DFT results

PBE gives W3NbCN3 (Cm) a lattice constant a of 5.725 Å, a lattice constant b of 5.822 Å, a lattice constant c of 5.799 Å, a density of 13.79 g/cm³, a mean distance to the nearest neighbour of 2.193 Å and a β of the conventional cell of 119.5 °. r2SCAN predicts that ordered Ge0.75Si0.25O2 (P2/m) (+2% isotropic strain within the (100) plane) has a lattice constant a of 4.266 Å, a lattice constant b of 2.883 Å, a lattice constant c of 8.902 Å, a density of 5.671 g/cm³, a mean distance to the nearest neighbour of 1.850 Å and a shortest distance from Si to its first shell of neighbours of 1.787 Å. r2SCAN+rVV10 gives ordered Si2.5Ge0.5C2 (R3m) a lattice constant a of 3.041 Å and a mean distance to the nearest neighbour of 1.932 Å. PBEsol gives In2Zr4BO (P-3m1) (under 8 GPa pressure) a lattice constant a of 3.321 Å, a lattice constant c of 14.32 Å, a density of 7.543 g/cm³, a mean distance to the nearest neighbour of 2.459 Å, a shortest distance from In to its first shell of neighbours of 3.014 Å and a longest distance from In to its first shell of neighbours of 3.321 Å. PBE predicts that RbInZr2O6 (I-42m) has a lattice constant a of 5.747 Å, a lattice constant c of 8.318 Å, a density of 5.787 g/cm³, a mean distance to the nearest neighbour of 2.200 Å, a shortest distance from Rb to its first shell of neighbours of 2.847 Å and a longest distance from Rb to its first shell of neighbours of 3.134 Å. r2SCAN predicts that Ga2Sc2Li (P4/mbm) has a lattice constant a of 6.842 Å, a lattice constant c of 4.110 Å, a density of 4.078 g/cm³, a mean distance to the nearest neighbour of 2.709 Å, a shortest distance from Sc to its first shell of neighbours of 2.815 Å and a longest distance from Sc to its first shell of neighbours of 3.612 Å. r2SCAN gives IrLaP (I4_1md) (-1.5% isotropic strain within the (110) plane) a lattice constant a of 4.172 Å, a lattice constant c of 14.05 Å, a density of 9.840 g/cm³, a mean distance to the nearest neighbour of 2.609 Å, a shortest distance from Ir to its first shell of neighbours of 2.375 Å and a longest distance from Ir to its first shell of neighbours of 2.376 Å. In the lab, unstrained IrLaP (I41md) shows a = 4.149, c = 14.278 Å (X-ray diffraction). r2SCAN predicts that WVTaN3 (Amm2) (under 6 GPa pressure) has a lattice constant a of 2.795 Å, a lattice constant b of 2.846 Å, a lattice constant c of 14.72 Å, a density of 12.98 g/cm³, a mean distance to the nearest neighbour of 2.140 Å and a shortest distance from Ta to its first shell of neighbours of 2.149 Å. PBEsol predicts that In2GeGa2Te5 (R3m) has a lattice constant a of 4.241 Å, a lattice constant c of 51.30 Å, a density of 6.733 g/cm³, a mean distance to the nearest neighbour of 2.961 Å, a shortest distance from Te to its first shell of neighbours of 2.881 Å and a longest distance from Te to its first shell of neighbours of 3.088 Å. PBEsol predicts that SnHgNa2 (F-43m) has a lattice constant a of 7.205 Å, a density of 6.487 g/cm³ and a mean distance to the nearest neighbour of 3.120 Å. PBE predicts that L21 Zn2CuAu has a lattice constant a of 6.180 Å, a density of 11.01 g/cm³ and a mean distance to the nearest neighbour of 2.676 Å. When it is measured, a = 6.112 Å (Cu2MnAl type). r2SCAN gives a 2D form of SnZrS4 (uniaxially strained in-plane by +1.6%, normal to a shortest lattice vector) a lattice constant a of 3.658 Å, a lattice constant b of 6.545 Å, a mean distance to the nearest neighbour of 2.558 Å, a height between the outermost atoms of 2.883 Å, a shortest distance from S to its first shell of neighbours of 2.555 Å and a longest distance from S to its first shell of neighbours of 2.645 Å.